Calculated properties

CoRb3O3 in #14 / r²SCAN / maximum spin magnetic moment on a single atom 2.860 μB
β-MnO2 in P42/mnm / LDA (remark: not the ground state) / maximum spin magnetic moment on a single atom 2.877 μB; vs experiment: ordered moment 2.34 μB (for Mn)
Cs2AgFe3F12 in C2/m / PBE+U / maximum spin magnetic moment on a single atom 4.420 μB
NiYBa3O6 in #167 / PBE+U / maximum spin magnetic moment on a single atom 1.550 μB
FeCs4O3 in #2 / r²SCAN / maximum spin magnetic moment on a single atom 3.500 μB
wolframite-type WMnO4, spins antiparallel between neighbouring (100) planes / PBEsol / maximum spin magnetic moment on a single atom 4.230 μB / ΔE vs. FM start -59.73 meV per Mn atom; vs experiment: WMnO4 (wolframite, monoclinic P2/c): ordered moment 4.5 μB (for Mn, 9 K, neutron diffraction)
Ni4TiSiO8 in F-43m, +1.6% uniaxial strain along [001] / HSE06 / maximum spin magnetic moment on a single atom 1.691 μB
SnMnBiO5 in #12 / PBE+U / maximum spin magnetic moment on a single atom 1.970 μB
Rb2MnSe2 in Ibam / rVV10 / maximum spin magnetic moment on a single atom 4.190 μB
La3V4Ir4 in I-43m / PBE / maximum spin magnetic moment on a single atom 0.000 μB
FeLiSiO4 in #62 / PBE+U / maximum spin magnetic moment on a single atom 4.330 μB
CoFe2Rb3F9 in #123 / r²SCAN / maximum spin magnetic moment on a single atom 3.770 μB
MnLiPO4 in #43 / PW91 (remark: not the ground state) / maximum spin magnetic moment on a single atom 4.572 μB / relative total energy (Pnma phase taken as zero) 39.06 meV/atom; vs experiment: MnLiPO4 (olivine, Pnma): ordered moment 4.29 μB (for Mn)
LaFe4Sb12 in Im-3 / PBE (remark: doubtful: the smearing may have much effect on the result) / maximum spin magnetic moment on a single atom 0.146 μB
Ni8GdP5 in #59 / PBE+U / maximum spin magnetic moment on a single atom 6.910 μB
LaCo4Ni3O12 in Im-3 / PBE+U / maximum spin magnetic moment on a single atom 1.770 μB